Simulation summary

Within r2SCAN-L, Ti2TaGe6 (titanium tantalum germanide) in C222, orthorhombic is found to have an energy of formation of -0.27 eV per atom.
As measured, unstrained Mg2PN3 (Cmc21) has a band gap of 5.0 eV (powder, diffuse reflectance). Within HSE06, Mg2PN3 in Cmc21, orthorhombic (+1% uniaxial strain along [001], other dimensions held) is found to have a calculated band gap of 5.02 eV.
Within SevenNet-0+D3(BJ) (machine-learned potential), Ca2GaSbO6 in C2/m, monoclinic is found to have a shear modulus (Hill average) of 70.93 GPa, a Young's modulus (Hill average) of 185.2 GPa, a Poisson's ratio (Hill average) of 0.305, a longitudinal speed of sound in a polycrystal of 6.960 km/s, a transverse speed of sound in a polycrystal of 3.683 km/s and an elastic Debye temperature of 540.3 K.
C2SbO3 in C2/m was studied in HSE06+D3, where its mean distance from Sb to its 5 nearest neighbours equals 2.177 Å.
Within HSE06, intermetallic Nb4CuAl in I422, tetragonal is found to have a density of states within about 0.2 eV of the Fermi level of 0.624 states/eV per atom, a shear modulus (Hill average) of 85.21 GPa, a Young's modulus (Hill average) of 220.5 GPa, an elastic constant C11 of 254.4 GPa, an elastic constant C12 of 155.8 GPa and an elastic constant C13 of 116.3 GPa.
Al2PbBr6 in R3 was studied in vdW-DF2, where its energy of formation equals -1.30 eV per atom.
Sr2Pd3In in R-3m was studied in r²SCAN, where its lowest optical phonon at the zone centre (negative if imaginary) equals 55.42 cm⁻¹.
Within HSE06, PbCd3S4 in Cm is found to have a density of 5.271 g/cm³, a mean distance to the nearest neighbour of 2.564 Å, a lattice constant a of 15.10 Å, a lattice constant b of 4.258 Å, a lattice constant c of 6.971 Å and a β of the conventional cell of 109.0 °.